Computed values

DFT-HSE06 predicts that SeZn (11$\bar{2}$0) in R3m (4.0-Å-thick slab) has a calculated E$_{gap}$ of 3.72 eV. In experiments on bulk SeZn (zincblende, F-43m), the band gap is 2.7 eV (298 K).
DFT-r2SCAN gives tungsten incorporated on the niobium sublattice (W$_\text{Nb}$) in CuAu-type IrNb (W doping level: 6.25%) a density of states within about 0.4 eV of the Fermi energy of 0.753 states/eV per atom.
r2SCAN+D3(BJ) predicts that a sheet of Hf3TiS2Se6 in C2 (1 layer) has a VBM depth below vacuum of 5.92 eV.
r2SCAN+D3(BJ) predicts that a two-dimensional (2D) nanosheet of Se$_8$Ti$_3$Zr in R$\bar{3}$m (2 ML) has a mean nearest-neighbor separation of 2.570 angstrom, a vertical distance between the top and bottom atoms of 9.374 angstrom and an average layer-to-layer distance of 6.276 angstrom.
AK13 predicts that a neutral hafnium interstitial (Hf$_\text{i}$) in HfO$_8$Zr$_3$ in I$\bar{4}$2m (24-atom supercell) has a calculated max. energy gap near E$_F$ of 2.095 eV and a calculated E$_{gap}$ (HOMO-LUMO) of 0.643 eV.
MACE-MPA-0 (machine-learned potential) predicts that NTi in P$\bar{6}$2m has a V/N of 10.5 Å3/atom. In experiments on NTi (Fm-3m), the volume is 9.49 Å³/atom (diffraction).
DFT-r2SCAN predicts that oxygen incorporated on the nitrogen sublattice (O$_\text{N}$) (site 2 of 8) in HfMo$_4$N$_8$W$_3$ in Pm (sublattice concentration 1/16) has a substitution energy E$_{sub}$ of -1.52 eV.
DFT-HSE06 gives the (101) surface of VPd5Cu4 in P4/mmm (11.8 Å film) a density of states within about 0.2 eV of the Fermi energy of 0.261 states/eV per atom, a degree of spin polarisation around E$_F$ of 15.65 % and a largest local spin magnetic moment μ$_{spin}$ of 2.191 μ_B.